DFT results

* MgGeSb₂ [I4̄2d]: PBEsol cell volume per atom 31.1 Å3/atom
* AuIn2 [C2/c]: MACE-MPA-0 (machine-learned potential) cell volume per atom 23.1 Å3/atom; vs experiment: AuIn2 (Fm-3m): volume = 22.91 Å³/atom (diffraction)